We ran PET-OMat-S (machine-learned potential) on Ni2PAsS2 in P21, monoclinic (-2% isotropic strain within the (001) plane) and found that its strain energy per atom is 8.455 meV/atom and its average in-plane stress (tensile positive) is -4.718 GPa. We ran DFT-PBEsol on Ta3Nb2C5 in C2/m and found that its minimum first-shell distance around Ta is 2.208 Å and its maximum first-shell bond length around tantalum is 2.226 Å. When GaAl2PAs2 in P3m1, trigonal (uniaxial strain ε = -1.5% along [0001]) is calculated with GFN1-xTB (tight binding), the strain energy per atom is 1.678 meV/atom and the axial stress under uniaxial loading (tensile positive) is -1.604 GPa. When HfZrTiN3 in Imm2, orthorhombic (uniaxial strain ε = -1.6% along [100]) is calculated with PET-OMAD-S (machine-learned potential), the mean atomic volume is 10.8 Å^3/atom. We ran DFT-PBE on ordered Hf0.5Ti0.5C in Cmmm, orthorhombic (remark: doubtful: it includes the strain energy of another functional's geometry) and found that its heat of formation is -0.08 eV/atom. We ran MACE-MPA-0+D3(BJ) (machine-learned potential) on CdSnO2 in Imma, orthorhombic and found that its heat of formation is -1.20 eV/atom. When Ti2NbVO8 in Pmmm (-1% biaxial strain in the (001) plane) is calculated with DFT-PBE, the magnetic moment per atom is 0.14 μ_B/atom. When TiMo2CrB4 in Amm2, orthorhombic (-1% isotropic strain within the (100) plane) is calculated with DFT-PBEsol, the calculated band gap is 0.00 eV. We ran DFT-r2SCAN on Nb2VN3 in P-6m2, hexagonal (+3.6% isotropic strain within the (0001) plane) and found that its mean atomic volume is 10.8 Å^3/atom. We ran rVV10 on YAlBN3 in P-3m1, trigonal and found that its mean atomic volume is 14.1 Å^3/atom. When MgZn5O6 in P-3m1, trigonal (uniaxial strain ε = -2% along [11-20]) is calculated with PBEsol0, the calculated direct band gap is 3.439 eV. We ran PET-OMat-S (machine-learned potential) on Nb2MoO6 in P42/mnm, tetragonal (remark: doubtful: it relaxed to a cell whose proportions differ from the given one's by over 8%) and found that its C44 is 61.14 GPa, its ν_H is 0.342, its polycrystalline longitudinal elastic wave velocity v_l is 7.043 km s⁻¹, its transverse wave speed c_T in a polycrystalline solid is 3.448 km s⁻¹ and its Debye temperature from elastic wave velocities is 497.1 K. When HgZnSeTe in R3m (-2% biaxial strain in the (10-10) plane) is calculated with SevenNet-l3i5 (machine-learned potential), the mean atomic volume is 29.7 Å^3/atom. When SrMnBi2 in P4/nmm, tetragonal is calculated with DFT-PBEsol, the volumetric mass density is 8.200 g/cm³, the average nearest-neighbor distance ⟨d_NN⟩ is 3.045 Å, the a-axis lattice constant is 4.500 Å, the c is 11.21 Å and the avg. NN distance at the Sr site (12 neighbors) is 3.541 Å. When magnesiochromite (magnesium chromite) is calculated with MACE-MPA-0 (machine-learned potential) (remark: not the ground state), the mean atomic volume is 10.9 Å^3/atom. Measurements on it find a volume of 10.33 Å³/atom (diffraction). When LaIr3 in R-3m (at 16 GPa) is calculated with DFT-r2SCAN, the ΔV/V is -6.528 %.